Calculated properties

| crystal | symmetry | case | method | remark | result | expt. |
|---|---|---|---|---|---|---|
| SnSi7 | Cm | +1.6% biaxial strain in the (001) plane | B3PW91 | - | calculated electronic band gap 1.25 eV | - |
| YBO$_2$Se | Cmc2$_1$ | - | LDA | - | electron band mass 1.76 m_e | - |
| Hf$_2$ZrTaSi$_2$ | Fmm2 | - | PBEsol | - | formation energy per atom -0.76 eV/atom | - |
| Cu4InSn | F-43m | - | LDA | doubtful: it includes the strain energy of another functional's geometry | formation energy per atom 0.02 eV/atom | - |
| MgY$_3$N | Pm$\bar{3}$m | - | OFR2 | - | atomic volume 22.7 Å^3/atom | - |
| Hg$_6$S$_3$Se$_2$Te | P3m1 | - | PBEsol | - | stiffness matrix element C44 11.56 GPa; Poisson's ratio from the Hill-averaged bulk and shear moduli 0.378; polycrystalline longitudinal sound velocity 3.003 km/s; transverse elastic wave velocity in the polycrystal 1.330 km/s; Debye temperature (elastic) 147.3 K | - |
| MgSiSb2 | I-42d | - | PET-OMAD-S (machine-learned potential) | - | B$_0$ 45 GPa | - |
| KLiHgS$_2$ | I$\bar{4}$m2 | - | PBEsol | doubtful | static dielectric constant ε$_0$ 16.2 | - |
| CsK$_2$Cu$_3$As$_2$ | R$\bar{3}$m | - | PBEsol | - | stiffness matrix element C33 43.07 GPa; stiffness matrix element C44 20.32 GPa; maximum phonon frequency at Γ (simulation cell) 293.0 cm^-1; energy of mixing ΔE$_{mix}$ (reference states: K$_3$Cu$_3$As$_2$ and Cs$_3$Cu$_3$As$_2$, both in space group R$\bar{3}$m) -18.40 meV/atom; Poisson's ratio from the Hill-averaged bulk and shear moduli 0.264; polycrystalline longitudinal sound velocity 3.183 km/s | - |
| RhIr3 | Cmmm | - | r2SCAN | - | electronic DOS in a window of about ±0.2 eV centered on the Fermi energy 1.005 states/eV per atom; ⟨v$_F$⟩ 6.215 10⁵ m/s; directionally averaged bare plasma frequency 9.999 eV; orientation-averaged ρλ product 3.784 10⁻¹⁶ Ω m² | - |
| B1 MgSe | - | - | LDA | - | calculated minimum vertical band gap 2.587 eV | MgSe (zinc blende, F-43m): band gap 4.05 eV (300 K) |
| Ga$_3$BNAs$_3$ | Amm2 | - | PBEsol | without LO-TO splitting | highest-frequency Γ mode without LO–TO splitting 671 cm^-1 | - |
| bulk Janus 3R-MoSSe | - | P = 6 GPa | r2SCAN+D3(BJ) | without LO-TO splitting | highest-frequency Γ mode without LO–TO splitting 455 cm^-1 | MoSSe (Janus 2H-type monolayer, P3m1): highest zone-centre phonon 441 cm⁻¹ (monolayer, 298 K, Raman) |
| RbLiZrF6 | P312 | - | r2SCAN | without LO-TO splitting | highest-frequency Γ mode without LO–TO splitting 576 cm^-1 | - |
| CaP4 | P21/c | - | r2SCAN | - | formation energy per atom -0.60 eV/atom | - |
| ordered Al$_{1.5}$In$_{0.5}$S$_2$Se | Cm | - | PBEsol | - | formation energy per atom -0.87 eV/atom | - |
| CsKAsH | P3m1 | - | BEEF-vdW | - | atomic volume 36.9 Å^3/atom | - |
| Ti$_5$Ru | P4/mmm | - | PBEsol | - | lowest Γ-point phonon frequency excluding acoustic modes (imaginary reported as negative) 108.1 cm^-1; ab-plane electron-phonon resistivity at 300 K 48.42 micro-ohm cm; phonon-limited electrical resistivity ρ$_c$ at 300 K 117.7 micro-ohm cm; electron-phonon coupling strength λ 1.227; 300 K electron mean free path 1.602 nm | - |
| TaAgPtPd | I-4m2 | on the lattice of TaRhPtPd | HISS | - | calculated electronic band gap 0.00 eV | - |
| Na4BaAs2 | R-3m | - | SG4 | - | B$_0$ 28 GPa | - |
| CsAuSe$_3$ | C2/c | +3.6% shear deformation between [001] and [010] | PBEsol | without LO-TO splitting | highest-frequency Γ mode without LO–TO splitting 236 cm^-1 | unstrained CsAuSe3 (C2/c): highest zone-centre phonon 243 cm⁻¹ (powder, far-IR absorption) |
| Bi2TlO4F | C2/m | on the lattice of Bi2InO4F | r2SCAN+D3(BJ) | - | lowest Γ-point phonon frequency excluding acoustic modes (imaginary reported as negative) 58.93 cm^-1; orientationally averaged electronic relative permittivity ε$_r$,∞ 5.953; direction-averaged n(0) 2.440 | - |
| MgInAlO$_4$ | R3m | uniaxial strain ε = +1% along [0001] | MS0 | - | atomic volume 11.2 Å^3/atom | - |
| LuAs2P | Pm | cell parameters taken from LaAs2P | WC | - | calculated electronic band gap 0.00 eV | - |